Calculated properties

YSc2C2 [P-3m1] was studied in HSE06, where its density of states N(E) averaged over approximately E_F ± 0.4 eV equals 0.299 states/eV per atom and its alloy formation enthalpy from the P-3m1 parent compounds Y3C2 and Sc3C2 equals 39.90 meV atom⁻¹.
BaSr2Au3O6 [C2/m] was studied in r2SCAN, where its density of states N(E) averaged over approximately E_F ± 0.4 eV equals 1.125 states/eV per atom, its maximum phonon frequency at Γ (simulation cell) equals 676.6 cm^-1 and its alloy formation enthalpy from the R-3m parent compounds BaAuO2 and SrAuO2 equals 2.221 meV atom⁻¹.
Within optB88-vdW, Al2HfN2 [C2/m] is found to have a density of states N(E) averaged over approximately E_F ± 0.4 eV of 0.288 states/eV per atom.
Pd3CuAg2O6 [P2/m] was studied in HSE06, where its density of states N(E) averaged over approximately E_F ± 0.4 eV equals 0.244 states/eV per atom, its Hill-averaged shear modulus G_H equals 29.69 GPa, its VRH Young's modulus equals 83.43 GPa, its isotropic Poisson ratio (VRH) equals 0.405, its aggregate compressional wave velocity V_P equals 5.000 km/s and its transverse wave speed c_T in a polycrystalline solid equals 1.999 km/s.
Within MS-B86bl, Sc2C [R-3m] is found to have a density of states N(E) averaged over approximately E_F ± 0.4 eV of 0.595 states/eV per atom.
Within r2SCAN, Mn8B3C [P422] is found to have a density of states N(E) averaged over approximately E_F ± 0.4 eV of 1.007 states/eV per atom and a maximum phonon frequency at Γ (simulation cell) of 634.6 cm^-1.
ordered YSe0.5S0.5 [R3m] was studied in PBEsol, where its density of states N(E) averaged over approximately E_F ± 0.4 eV equals 0.254 states/eV per atom and its maximum phonon frequency at Γ (simulation cell) equals 328.1 cm^-1.
NbP [I41md] was studied in r2SCAN, where its density of states N(E) averaged over approximately E_F ± 0.4 eV equals 0.226 states/eV per atom, its Hill-averaged shear modulus G_H equals 116.0 GPa, its VRH Young's modulus equals 290.6 GPa, its C11 equals 348.2 GPa, its C12 equals 151.7 GPa and its C13 equals 124.9 GPa. In experiments on NbP (I41md), the C11 is 350 GPa (tetragonal non-centrosymmetric, single crystal, 77 K, ultrasound pulse-echo).
Within PBEsol, WMnO4 [Cmmm] is found to have a density of states N(E) averaged over approximately E_F ± 0.4 eV of 0.416 states/eV per atom, a maximum phonon frequency at Γ (simulation cell) of 736.9 cm^-1 and a maximum atom-resolved spin moment of 3.480 Bohr magnetons. As measured, WMnO4 (P2/c) has an ordered moment of 4.42 μB (for Mn).
Within r²SCAN+D3(BJ)-ATM, Y2Sc4In2PN [I4/mmm] is found to have a density of states N(E) averaged over approximately E_F ± 0.4 eV of 0.490 states/eV per atom.
Within PBEsol, Y6Zn3HgIn2 [I4mm] is found to have a density of states N(E) averaged over approximately E_F ± 0.4 eV of 0.765 states/eV per atom, a Hill-averaged shear modulus G_H of 34.07 GPa, a VRH Young's modulus of 87.52 GPa, a maximum phonon frequency at Γ (simulation cell) of 184.2 cm^-1, an alloy formation enthalpy from the P4/mmm parent compounds Y3Zn2In and Y3Hg2In of 4.177 meV atom⁻¹ and an isotropic Poisson ratio (VRH) of 0.285.
Within HSE06, Zr4Mo4Al3Ga [Amm2] ((001) plane strained biaxially by +2.4%) is found to have a density of states N(E) averaged over approximately E_F ± 0.4 eV of 0.421 states/eV per atom and a direction-averaged in-plane stress σ_ip (positive for tension) of 7.104 GPa.
CaIn2Ge2 [C2/m] was studied in r2SCAN, where its density of states N(E) averaged over approximately E_F ± 0.4 eV equals 0.118 states/eV per atom.
Co4HfNbSi4 [Cmmm] was studied in HISS, where its density of states N(E) averaged over approximately E_F ± 0.4 eV equals 0.276 states/eV per atom, its Hill-averaged shear modulus G_H equals 145.1 GPa, its VRH Young's modulus equals 360.8 GPa, its maximum phonon frequency at Γ (simulation cell) equals 552.2 cm^-1, its alloy formation enthalpy from the I4/mmm parent compounds Co2HfSi2 and Co2NbSi2 equals 6.604 meV atom⁻¹ and its isotropic Poisson ratio (VRH) equals 0.243.
Co2RhNi3Mg6 [Immm] was studied in r2SCAN, where its density of states N(E) averaged over approximately E_F ± 0.4 eV equals 0.634 states/eV per atom.
Within r2SCAN, LaTi2AlC [P4/mmm] is found to have a density of states N(E) averaged over approximately E_F ± 0.4 eV of 0.910 states/eV per atom and a maximum phonon frequency at Γ (simulation cell) of 548.6 cm^-1.
Within rev-vdW-DF2, enargite Cu3AsS4 ((100) plane strained biaxially by +0.5%) is found to have a density of states N(E) averaged over approximately E_F ± 0.4 eV of 0.205 states/eV per atom.
HfV2S2Se3Te [Cm] was studied in rVV10, where its density of states N(E) averaged over approximately E_F ± 0.4 eV equals 0.516 states/eV per atom, its spin polarization near the Fermi level equals 33.69 %, its maximum atom-resolved spin moment equals 0.981 Bohr magnetons and its alloy formation enthalpy from the Cm parent compounds Hf3S2Se3Te and V3S2Se3Te equals 32.08 meV atom⁻¹.
NiTa2S6 [P42/mnm] was studied in PBEsol, where its density of states N(E) averaged over approximately E_F ± 0.4 eV equals 0.470 states/eV per atom and its maximum phonon frequency at Γ (simulation cell) equals 447.9 cm^-1.
Within PBEsol, ZnGeAs2 [C2] is found to have a density of states N(E) averaged over approximately E_F ± 0.4 eV of 0.096 states/eV per atom.
VNb5N6 [P-62m] was studied in HSE06, where its density of states N(E) averaged over approximately E_F ± 0.4 eV equals 0.160 states/eV per atom.
ordered HfS1.25Te0.75 [Pm] (ε_[100] = -0.8%, uniaxial) was studied in rVV10, where its density of states N(E) averaged over approximately E_F ± 0.4 eV equals 0.161 states/eV per atom, its strain energy equals 0.516 meV atom⁻¹ and its stress along the uniaxial loading direction (positive for tension) equals -0.787 GPa.
Ru2B [Pnnm] was studied in PBEsol, where its density of states N(E) averaged over approximately E_F ± 0.4 eV equals 0.884 states/eV per atom and its maximum phonon frequency at Γ (simulation cell) equals 683.2 cm^-1.
Mg3Zn3Y4Mn2 [I4/mmm] was studied in PBEsol, where its density of states N(E) averaged over approximately E_F ± 0.4 eV equals 0.876 states/eV per atom, its spin polarization near the Fermi level equals -17.89 %, its maximum phonon frequency at Γ (simulation cell) equals 280.4 cm^-1 and its maximum atom-resolved spin moment equals 3.682 Bohr magnetons.